{"compound": "Cs₂BiTe₂I", "space_group": "P3̄m1, no. 164", "system": "(101̄0)-oriented surface", "method": "r2SCAN+rVV10", "E_surf [J/m2]": 0.30}
{"compound": "CaAl₄As₄ (calcium aluminum arsenide)", "space_group": "P3̄m1, no. 164", "method": "r²SCAN", "r2SCAN full-QHA average linear CTE at 300 K [×10⁻⁶ K⁻¹]": 7.5, "absolute ratio of negative- to positive-Grüneisen mode contributions to thermal expansion at 300 K, calculated with r²SCAN [%]": 8}
{"compound": "Cu3In", "space_group": "Fm-3m", "system": "start: r²SCAN", "method": "G0W0@r2SCAN", "G0W0 electron lifetime at 2 eV [fs]": 24.5, "electron inelastic mean free path λ at 2 eV in the G0W0 approximation [nm]": 31.1, "G0W0 hole lifetime at 2 eV [fs]": 23.6, "hot-hole inelastic mean free path λh at 2 eV from one-shot GW [nm]": 10.5, "electron inelastic mean free path λ at 5 eV in the G0W0 approximation [nm]": 6.1}
{"compound": "Ta3Tc", "space_group": "P4/mmm", "system": "spin-orbit: if heavy", "method": "Ziman's formula (on r2SCAN's electron-phonon coupling, with PBEsol's spin-orbit correction)", "r2SCAN phonon-limited temperature coefficient of resistivity α at 300 K with any correction for spin-orbit coupling [% per K]": 0.360}
{"compound": "Li5SbO5", "space_group": "C2/m", "method": "PBE0", "theoretical band gap Eg [eV]": 5.81}
{"compound": "CePd6O8", "space_group": "Pm-3", "method": "r²SCAN", "volume per atom [Å³/atom]": 12.7}
{"compound": "LiHgAsS₄", "space_group": "I4̄, no. 82", "system": "start: r²SCAN", "method": "G0W0@r2SCAN", "lowest direct QP gap from one-shot GW starting from r2SCAN [eV]": 3.17, "ΔEg (direct minus fundamental, G0W0 from r²SCAN) [eV]": 0.03}
{"compound": "YTi₂O₅ (yttrium titanium oxide)", "space_group": "Pmn2₁, no. 31", "method": "r2SCAN+DMFT at 600 K with no U on the anions, paramagnetic, at long wavelengths", "zero-frequency electronic refractive index n(0) within DMFT": 2.10}
{"compound": "ordered Ga₀.₅Al₁.₅O₃", "space_group": "P1̄, no. 2", "method": "r²SCAN", "E_f [eV/atom]": -2.99}
{"compound": "YZn5", "space_group": "P6/mmm", "method": "r²SCAN", "mass density [g/cc]": 6.95, "decomposition energy (negative if stable) [meV atom⁻¹]": -5, "cohesive energy [eV/atom]": 2.25, "density of states at the Fermi level [per eV per atom]": 0.29}
{"compound": "NH4Ga4F12", "space_group": "P3m1", "method": "r²SCAN", "mass density [g/cc]": 3.71, "decomposition energy (negative if stable) [meV atom⁻¹]": 75, "cohesive energy [eV/atom]": 3.95, "density of states at the Fermi level [per eV per atom]": 0.05}
{"compound": "Ta₂CS₂", "space_group": "P3m1, no. 156", "method": "HSE06+D3", "theoretical band gap Eg [eV]": 0.00}
{"compound": "Ac₂O₃ (actinium oxide)", "space_group": "P3̄m1, no. 164", "method": "HSE06", "theoretical band gap Eg [eV]": 4.94}
{"compound": "Ru₇Pd₅As₃₆ (ruthenium palladium arsenide)", "space_group": "P3̄, no. 147", "method": "r²SCAN", "r2SCAN full-QHA average linear CTE at 300 K [×10⁻⁶ K⁻¹]": 7.9, "absolute ratio of negative- to positive-Grüneisen mode contributions to thermal expansion at 300 K, calculated with r²SCAN [%]": 0.00}
{"compound": "TlBi3", "space_group": "Im-3m", "method": "r2SCAN+rVV10", "bulk modulus B [GPa]": 49}
{"compound": "orthorhombic La₄Ni₃O₁₀", "space_group": "Cmce, no. 64", "system": "(171)-oriented surface", "method": "r²SCAN", "E_surf [J/m2]": 1.21}
{"compound": "Zr₂CoNiGeSb", "space_group": "R3m, no. 160", "method": "Meep, on r2SCAN with the gap of HSE06", "365 nm extinction ratio as a wire-grid polarizer [dB]": 52.4, "WGP transmission T (λ = 365 nm) [%]": 55}
{"compound": "B₆O₇N₅H₁₁", "space_group": "P2₁, no. 4", "method": "HSE06+D3", "volume per atom [Å³/atom]": 8.5}
{"compound": "LiAgAl₂Te₄ (lithium silver aluminum telluride)", "space_group": "I4̄, no. 82", "method": "HSE06+D3", "theoretical direct band gap [eV]": 2.85, "mass density [g/cc]": 4.94, "decomposition energy (negative if stable) [meV atom⁻¹]": -1}
{"compound": "BaS8", "space_group": "C2", "system": "element: Ba", "method": "r2SCAN, harmonic", "r2SCAN wavenumber of the lowest Γ-point optical phonon (negative when imaginary) [cm⁻¹]": 51, "max. phonon frequency at q = 0 (r2SCAN, without NAC) [cm⁻¹]": 479, "lowest wavenumber of the cell-doubling phonons calculated with r2SCAN (negative if imaginary) [cm⁻¹]": 16, "max. imag. phonon freq. (r2SCAN, listed as negative, 0 if none) [cm⁻¹]": 0, "maximum phonon frequency (r2SCAN) [cm⁻¹]": 485, "mean vibrational frequency from the r²SCAN functional [cm⁻¹]": 206}
{"compound": "BeGaNS", "space_group": "P3m1, no. 156", "system": "temperature: 300, grain: 20", "method": "Boltzmann equation in r2SCAN", "average lattice thermal conductivity at 300 K from the Boltzmann transport equation with r2SCAN [W/(m·K)]": 68.61, "κ_lat along the lowest-conductivity axis (T = 300 K, BTE, r²SCAN) [W/(m·K)]": 30.67, "highest-to-lowest directional ratio of lattice thermal conductivity κl at 300 K obtained by solving the BTE with r2SCAN force constants": 2.85, "mean ratio of phonon line width to phonon frequency at 300 K (DFT-BTE, r2SCAN) [%]": 0.29, "off-diagonal fraction κOD/κL at 300 K (BTE, r2SCAN) [%]": 0.38, "r2SCAN orientationally averaged lattice thermal conductivity κ_lat for 20 nm grains at 300 K [W/(m·K)]": 12.5}
{"compound": "VO(AsO₄)", "space_group": "P4/n, no. 85", "method": "r2SCAN+rVV10", "mass density [g/cc]": 4.27, "decomposition energy (negative if stable) [meV atom⁻¹]": -24, "cohesive energy [eV/atom]": 5.05}
{"compound": "gahnite (ZnAl₂O₄)", "method": "r²SCAN", "volume per atom [Å³/atom]": 9.4, "experiment": "volume 9.44 Å³/atom (diffraction)"}
{"compound": "BiRhTe (bismuth rhodium telluride)", "space_group": "P2₁3, no. 198", "system": "temperature: 300", "method": "r²SCAN", "κL along the highest-κ direction at 300 K (r2SCAN, BTE) [W/(m·K)]": 9.63, "average LTC at 300 K excluding isotope scattering, from r2SCAN Boltzmann transport calculations [W/(m·K)]": 9.76, "relative weight of four-phonon processes in the scattering of heat-conducting phonons at 300 K (r2SCAN Boltzmann transport) [%]": 3.5, "mean free path above which phonons carry half of the heat at 300 K (Boltzmann transport, r²SCAN) [nm]": 119.3, "lattice contribution to the thermal conductivity along a at 300 K (Boltzmann transport, r2SCAN functional) [W/(m·K)]": 9.63, "b-axis lattice thermal conductivity at 300 K from the Boltzmann transport equation with r2SCAN [W/(m·K)]": 9.63}